Simulation summary

Crystal & Space group & Case & experiment & Functional & Remark & Result \\
\hline
Cu5AuAs2 & I4/mmm & - & - & r2SCAN0 & - & calculated E$_{gap}$ 2.33 eV \\
tetragonal Ta$_2$V & #139 & constrained to the Ta$_2$Nb lattice & - & LDA (VWN) & - & DOS near E$_F$ (about ±0.2 eV) 1.693 states/eV per atom; mean Fermi velocity ⟨v$_F$⟩ 3.697 10⁵ m/s \\
L10 NiFe & - & - & - & HSE03 & doubtful: it relaxed to a cell whose proportions differ from the given one's by over 8% & wavenumber of the lowest-lying optical phonon at the Brillouin zone centre (negative if imaginary) 216.5 cm^-1 \\
rhombohedral Nb$_2$InC & #166 & - & - & hybrid DFT (HSE06) & - & DOS near E$_F$ (about ±0.2 eV) 0.367 states/eV per atom; mean Fermi velocity ⟨v$_F$⟩ 5.482 10⁵ m/s \\
tetragonal Ca$_2$Cu & #139 & - & - & DFT (r2SCAN) & - & bulk resistivity × MFP, c direction 13.41 10⁻¹⁶ Ω m² \\
rhombohedral Cd$_6$ZnSe$_7$ & #160 & - & - & hybrid DFT (HSE06) & - & calculated lowest direct band-gap energy E$_{dir}$ 1.511 eV \\
CS14 & R-3m & at 1.5 GPa & CS14 (rhombohedral, R-3m) at ambient pressure: a = 10.668, c = 11.551 Å (single crystal, X-ray diffraction) & HSE06+D3 & - & a-axis lattice constant 10.54 Å; unit-cell parameter c 11.21 Å; calculated density 2.128 g cm⁻³; ⟨d$_{NN}$⟩ 1.934 Å; minimum first-shell distance around S 1.541 Å; longest S–neighbour distance in the first coordination sphere 2.033 Å \\
LaCN2Cl & P21/m & - & - & DFT (PBEsol) & - & wavenumber of the lowest-lying optical phonon at the Brillouin zone centre (negative if imaginary) 75.51 cm^-1; average high-frequency dielectric constant 4.907; isotropically averaged refractive index n(λ → ∞) 2.215 \\
tetragonal CdCo$_2$P$_2$ & #139 & +1.5% (100) biaxial strain, out-of-plane dimension fixed & - & DFT (PBEsol) & without LO-TO splitting & highest-frequency Γ mode without LO–TO splitting 441 cm^-1 \\
B4As3P & Cm & - & - & DFT (PBEsol) & - & cell volume per atom 13.0 Å³ per atom \\
trigonal Zr$_2$O & #164 & - & - & MACE-MPA-0 (machine-learned potential) & - & cell volume per atom 16.1 Å³ per atom \\
hexagonal Ca$_2$Zn$_2$SiAs & #187 & - & - & DFT (PBEsol) & - & calculated density 4.186 g cm⁻³; ⟨d$_{NN}$⟩ 2.635 Å; a-axis lattice constant 4.148 Å; unit-cell parameter c 8.358 Å; average nearest-neighbor distance at the 3-coordinate As site 2.395 Å \\
monoclinic Tl$_2$PdHgCl$_6$ & #12 & - & - & DFT (PBEsol) & - & compression modulus 14 GPa \\
cubic YGdAl$_4$ & #216 & - & - & AM05+U & - & DOS near E$_F$ (about ±0.2 eV) 0.556 states/eV per atom; spin polarization near E$_F$ -20.29 %; largest local magnetic moment (spin contribution) 7.014 Bohr magnetons \\
Ga2Al3P3Sb2 & R3m & - & - & v2-sregTM & doubtful: the gap is so narrow that the bands may be crossed or inverted & calculated E$_{gap}$ 0.09 eV \\
orthorhombic Cs$_3$Au$_2$I & #71 & ε_[001] = -2%, uniaxial & - & MN12-SX & - & calculated E$_{gap}$ 2.80 eV \\
trigonal Mg$_3$Hg$_3$Se$_4$Te$_2$ & #156 & - & - & PET-OMat-S (machine-learned potential) & - & elastic stiffness coefficient c$_{44}$ 11.82 GPa; Poisson's ratio (Voigt–Reuss–Hill average) 0.341; longitudinal sound velocity v$_l$ (polycrystalline) 3.209 km/s; transverse wave speed c$_T$ in a polycrystalline solid 1.577 km/s; Debye temperature (elastic) 168.0 K \\
NaLi3Be2TeS3 & Cm & - & - & DFT (r2SCAN) & - & cell volume per atom 18.5 Å³ per atom \\
SrBePH & P3m1 & - & - & hybrid DFT (HSE06) & - & cell volume per atom 15.2 Å³ per atom \\
trigonal MgHg$_2$S$_3$ & #156 & - & - & DFT (LDA) & - & calculated E$_{gap}$ 0.00 eV \\
hexagonal Ni$_2$GaZn & #194 & - & - & hybrid DFT (HSE06) & doubtful: it includes the strain energy of another functional's geometry & formation energy -0.24 eV/atom \\
orthorhombic NbVB$_4$ & #51 & (2,2) superlattice & - & DFT (PBEsol) & - & DOS near E$_F$ (about ±0.4 eV) 0.421 states/eV per atom; G$_H$ 230.1 GPa; Young's modulus E in the Hill approximation 549.0 GPa; Poisson's ratio (Voigt–Reuss–Hill average) 0.193; longitudinal sound velocity v$_l$ (polycrystalline) 9.934 km/s; transverse wave speed c$_T$ in a polycrystalline solid 6.127 km/s \\
InGa2N2As & Imm2 & +1.5% biaxial strain in the (001) plane, other dimensions held & - & DFT (r2SCAN) & - & DOS near E$_F$ (about ±0.2 eV) 0.104 states/eV per atom; energy relative to the unstrained structure 5.921 meV/atom; mean in-plane stress σ$_∥$ (positive = tensile) 3.825 GPa \\
Ta2Nb2CN3 & Pmm2 & - & - & DFT (PBEsol) & - & DOS near E$_F$ (about ±0.2 eV) 0.407 states/eV per atom; G$_H$ 214.6 GPa; Young's modulus E in the Hill approximation 530.4 GPa; Poisson's ratio (Voigt–Reuss–Hill average) 0.236; longitudinal sound velocity v$_l$ (polycrystalline) 7.322 km/s; transverse wave speed c$_T$ in a polycrystalline solid 4.304 km/s \\
2H-ZnS & - & ε_[11$\bar{2}$0] = -2.4%, uniaxial & unstrained ZnS (2H, P63mc): band gap 3.91 eV (2 K, gap at Gamma) & hybrid DFT (HSE06) & - & calculated E$_{gap}$ 3.23 eV \\
rhombohedral La$_2$AsTe & #166 & - & - & SG4 & without LO-TO splitting & highest-frequency Γ mode without LO–TO splitting 177 cm^-1 \\
VP & P63/mmc & started as wurtzite & volume 13.62 Å³/atom (diffraction) & MS2 & - & cell volume per atom 16.6 Å³ per atom \\
orthorhombic NiYSe & #38 & - & - & DFT (PBEsol) & - & DOS near E$_F$ (about ±0.4 eV) 0.503 states/eV per atom; G$_H$ 62.67 GPa; Young's modulus E in the Hill approximation 159.3 GPa; highest Γ-point phonon frequency of the simulation cell 283.4 cm^-1; Poisson's ratio (Voigt–Reuss–Hill average) 0.271; longitudinal sound velocity v$_l$ (polycrystalline) 5.278 km/s \\
orthorhombic CaHN & #62 & constrained to the SrHN lattice & - & hybrid DFT (HSE06) & - & calculated lowest direct band-gap energy E$_{dir}$ 2.918 eV \\
rhombohedral InCuSe$_2$ & #166 & constrained to the YCuSe$_2$ lattice & - & optPBE-vdW & - & DOS near E$_F$ (about ±0.2 eV) 0.187 states/eV per atom; mean Fermi velocity ⟨v$_F$⟩ 2.541 10⁵ m/s \\
cubic Cu$_3$AsS$_4$ & #215 & ε$_{biax}$ = +1% in the (111) plane & - & DFT (r2SCAN) & - & wavenumber of the lowest-lying optical phonon at the Brillouin zone centre (negative if imaginary) 77.75 cm^-1 \\
tetragonal ZnAlBO$_4$ & #82 & ε$_{biax}$ = +0.8% in the (001) plane & - & DFT (r2SCAN) & without LO-TO splitting & highest-frequency Γ mode without LO–TO splitting 933 cm^-1 \\